Formula & Symmetry & System & Method & Remark & Result & experiment \\
\hline
cubic BeCuP & F-43m & - & r²SCANh & - & calculated lowest direct bandgap 2.319 eV & - \\
rhombohedral ordered Ba₃Mg₀.₅Zn₀.₅O₄ & R32 & - & DFT (r2SCAN) & - & lowest Γ-point phonon frequency excluding acoustic modes (imaginary reported as negative) 57.09 cm-1 & - \\
GaAl4N5 & I4/m & at 8 GPa & DFT (r2SCAN) & - & unit-cell parameter a 6.386 Å; unit-cell edge length c 4.036 Å; volumetric mass density 4.997 g/cc; mean nearest-neighbor separation 1.991 Å; shortest center-to-vertex distance in the Ga coordination polyhedron 2.018 Å; longest Ga bond length in the first coordination shell 2.062 Å & - \\
tetragonal BaVO₂H & P4/mmm & - & DFT-PBEsol & - & lowest Γ-point phonon frequency excluding acoustic modes (imaginary reported as negative) 165.1 cm-1 & - \\
LaCuO3 & Ama2 & - & DFT (r2SCAN) & without LO-TO splitting & highest optical phonon frequency at Γ 663 cm-1 & - \\
tetragonal YCuIn₅ & P4/mmm & - & DFT-PBEsol & - & elastic stiffness c33 91.34 GPa; elastic stiffness c44 17.45 GPa; Poisson's ratio from the Hill-averaged bulk and shear moduli 0.353; polycrystalline longitudinal sound velocity 3.506 km s⁻¹; polycrystalline transverse sound velocity 1.673 km s⁻¹; Debye temperature from elastic wave velocities 198.4 K & - \\
cubic Mg₆PbO₈ & Fm-3m & - & PBEsol+D3(BJ) & - & calculated energy gap 2.33 eV & - \\
tetragonal LaIn₂Al₂ & I4/mmm & - & hybrid DFT (HSE06) & - & atomic volume 24.3 Å³/atom & - \\
orthorhombic ordered Al₁.₅Ga₀.₅SbBi & Fmm2 & -2% strain applied along the [010] axis & DFT-PBEsol & - & atomic volume 30.1 Å³/atom & - \\
trigonal GeBi₄Te₇ & P-3m1 & strained +1.5% in shear between [1-100] and [0001] & rVV10 & - & energy difference ΔE with respect to the unstrained lattice 0.708 meV per atom; τ 0.439 GPa & - \\
tetragonal NbRh & P4/mmm & - & optB88-vdW & - & atomic volume 15.8 Å³/atom & volume = 15.38 Å³/atom (diffraction) \\
Te2Se & P63mc & +3% uniaxial strain along [1-100], other dimensions held & HSE06+D3 & - & calculated lowest direct bandgap 0.869 eV; energy difference ΔE with respect to the unstrained lattice 5.313 meV per atom; tension-positive uniaxial stress 1.847 GPa & - \\
tetragonal NaCuC₂ & P4/mmm & -0.5% strain applied along the [100] axis & DFT (r2SCAN) & - & lowest Γ-point phonon frequency excluding acoustic modes (imaginary reported as negative) 98.84 cm-1 & - \\
tetragonal Ta₂CrIr & P4/mmm & (001) in-plane biaxial strain of -1.2% & DFT-PBEsol & - & lowest Γ-point phonon frequency excluding acoustic modes (imaginary reported as negative) 110.2 cm-1 & - \\
monoclinic ordered Cd₀.₂₅Zn₀.₇₅Se₀.₅S₀.₂₅Te₀.₂₅ & Cm & - & TPSSh & - & calculated lowest direct bandgap 1.596 eV & - \\
rhombohedral ordered Mg₀.₂Cd₀.₂Hg₀.₆S & R3m & - & DFT (r2SCAN) & - & atomic volume 25.2 Å³/atom & - \\
monoclinic Ag₂CuSiSSe₃ & Cm & with the lattice vectors of Ag₂CdSiSSe₃ & PET-OMat-S (machine-learned potential) & - & lowest Γ-point phonon frequency excluding acoustic modes (imaginary reported as negative) 46.89 cm-1 & - \\
tetragonal Ti₂FeIr₂PdAl₂ & P-4m2 & (001) in-plane biaxial strain of +2%, no out-of-plane cell relaxation & DFT-PBEsol & - & calculated energy gap 0.00 eV & - \\
SrRu2O6 & P-31m & +1.5% shear strain between [1-100] and [0001] & vdW-DF3-opt2 & - & lowest Γ-point phonon frequency excluding acoustic modes (imaginary reported as negative) 100.5 cm-1 & - \\
tetragonal LuScZnIn & I4/mmm & (110) in-plane biaxial strain of +3%, no out-of-plane cell relaxation & hybrid DFT (HSE06) & - & calculated energy gap 0.00 eV & - \\
YInOSe2 & P4/nmm & - & DFT (LDA) & - & atomic volume 20.2 Å³/atom & - \\
rhombohedral PbSnTe₂ & R3m & -2.4% strain applied along the [1-100] axis & hybrid DFT (HSE06) & - & unit-cell parameter a 4.377 Å; unit-cell edge length c 24.70 Å; volumetric mass density 6.949 g/cc; mean nearest-neighbor separation 3.034 Å; shortest center-to-vertex distance in the Te coordination polyhedron 3.000 Å; longest Te bond length in the first coordination shell 3.395 Å & - \\
rhombohedral ordered In₀.₅Ga₀.₅S & R3m & +1% strain applied along the [0001] axis & rVV10 & - & lowest Γ-point phonon frequency excluding acoustic modes (imaginary reported as negative) 20.60 cm-1 & - \\
RbMg4SbBi2 & P4/mmm & - & DFT-PBEsol & - & Debye temperature from elastic wave velocities 169.9 K & - \\
tetragonal lithium orthoniobate (Li₃NbO₄) & I-42m & - & AM05 & - & enthalpy of formation -2.50 eV atom⁻¹ & - \\
trigonal GaBP₂ & P3m1 & (10-10) in-plane biaxial strain of +2.4%, no out-of-plane cell relaxation & sX-LDA & - & calculated lowest direct bandgap 1.247 eV & - \\
B11 TiCu & - & (100) in-plane biaxial strain of -2.4% & hybrid DFT (HSE06) & - & atomic volume 13.9 Å³/atom & unstrained TiCu (P4/nmm): volume = 14.22 Å³/atom (diffraction) \\
cubic VRu₂Mg & Fm-3m & under 10 GPa pressure & HISS+SOC & - & lowest Γ-point phonon frequency excluding acoustic modes (imaginary reported as negative) 182.9 cm-1 & - \\
monoclinic SnMoS₄ & Cm & (100) in-plane biaxial strain of +3% & TM & - & density of electronic states g(E) within roughly 0.2 eV on either side of the Fermi level 0.337 states/eV per atom & - \\
trigonal TiSi₄C₅ & P3m1 & - & PBEsol+DMFT & - & maximum dynamically screened moment of a d shell in the paramagnetic state 0.049 Bohr magnetons; maximum short-time (τ = 0) d-shell moment 1.466 Bohr magnetons & - \\
AuAl & Pm-3m & - & DFT (LDA) & - & density of electronic states g(E) within roughly 0.2 eV on either side of the Fermi level 0.356 states/eV per atom; Fermi-surface average of vF 10.28 10⁵ m/s & - \\
Ge2Sn & P4/nmm & on the lattice of Ni2Sn & DFT (LDA) & - & density of electronic states g(E) within roughly 0.2 eV on either side of the Fermi level 0.374 states/eV per atom & - \\